First-principles data

Within HSE06+D3, ordered MoS1.5Se0.5 (P1) is found to have a V/N of 18 Å3/atom. Within PET-OMat-S+D3(BJ) (machine-learned potential), SnSSe (F-43m) is found to have a V/N of 25 Å3/atom. CaTaNi4Pd2 (P-4m2) was studied in DFT (PBEsol), where its V/N equals 14 Å3/atom. NpPd2Si2 (I4/mmm) was studied in DFT (r2SCAN) (remark: not the ground state), where its V/N equals 17 Å3/atom. Within DFT (PBEsol), Ni2AuGa (Pmma) is found to have a V/N of 13 Å3/atom. Cs2Ga2As2O (C2/m) was studied in WC, where its V/N equals 26 Å3/atom. Pb2MgN6Ge6O6 (R-3) was studied in hybrid DFT (HSE06), where its V/N equals 17 Å3/atom. Within PET-OMat-S (machine-learned potential), SrFe2O6 (P-31m) is found to have a V/N of 13 Å3/atom. Within PET-OMat-S+D3(BJ) (machine-learned potential), roterbärite (CuPdBiSe3) (remark: doubtful: it relaxed to a cell whose proportions differ from the given one's by over 8%) is found to have a V/N of 22 Å3/atom. Experiment gives CuPdBiSe3 (P212121) a volume of 22.66 Å³/atom (diffraction). Within DFT (PBEsol), Zr6MnAu (Cmmm) is found to have a V/N of 20 Å3/atom. Within r2SCAN+rVV10, Ba3Hf3AsP5 (Cm) is found to have a V/N of 25 Å3/atom. Within DFT (r2SCAN), Lu2Sc2HfN4 (Cm) is found to have a V/N of 14 Å3/atom. Within DFT (r2SCAN), Y3NiGa3Sn2 (P-62m) is found to have a V/N of 22 Å3/atom. RhPdBi4 (P4/mmm) was studied in hybrid DFT (HSE06), where its V/N equals 25 Å3/atom. KZnP (P-6m2) was studied in DFT (r2SCAN), where its V/N equals 24 Å3/atom. When KZnP (P63/mmc) is measured, the volume is 24.48 Å³/atom (diffraction). LaSc2In3 (P4/mmm) was studied in DFT (r2SCAN), where its V/N equals 25 Å3/atom. Within WC, NiAg3Al (Cm) is found to have a V/N of 15 Å3/atom. HfPtAl (P-62m) was studied in DFT (PBEsol), where its V/N equals 17 Å3/atom. FeCo3 (Pm-3m) was studied in MEAM (force field), where its V/N equals 11 Å3/atom. HfTe4 (P4/mcc) was studied in PET-OMat-S (machine-learned potential), where its V/N equals 33 Å3/atom. Mg4HfAg5 (P4/mmm) was studied in SevenNet-l3i5 (machine-learned potential), where its V/N equals 19 Å3/atom. Within DFT (r2SCAN), Ti5VSn2O2 (Amm2) is found to have a V/N of 15 Å3/atom. Ta2VO6 (Cm) was studied in DFT (r2SCAN), where its V/N equals 12 Å3/atom. As measured, Ta2VO6 (P42/mnm) has a volume of 11.05 Å³/atom (diffraction). Cs2MgCl4 (I4/mmm) was studied in DFT (PBEsol), where its V/N equals 30 Å3/atom. Experiment gives Cs2MgCl4 (Pnma) a volume of 34.72 Å³/atom (diffraction). Within PET-MAD-S 1.6 (machine-learned potential), BaSr3Sn2Te6 (P1) is found to have a V/N of 37 Å3/atom. AgSbS3 (C2/m) was studied in AM05, where its V/N equals 24 Å3/atom. SrAu2SnS4 (I222) was studied in AM05, where its V/N equals 25 Å3/atom. Cr2Pd3Pt5 (Pm) was studied in DFT (LDA) (remark: not the ground state; doubtful), where its V/N equals 14 Å3/atom. Within HISS, W2Mo8AlNi (P-1) is found to have a V/N of 15 Å3/atom. HfPtNiIn (F-43m) was studied in DFT (PBEsol), where its V/N equals 16 Å3/atom. Within DFT (PBEsol), MgCd2ZnS4 (R3m) is found to have a V/N of 23 Å3/atom. Within r2SCAN+SOC, MoSi2 (Pnma) is found to have a V/N of 14 Å3/atom. In experiments on MoSi2 (I4/mmm), the volume is 13.42 Å³/atom (diffraction).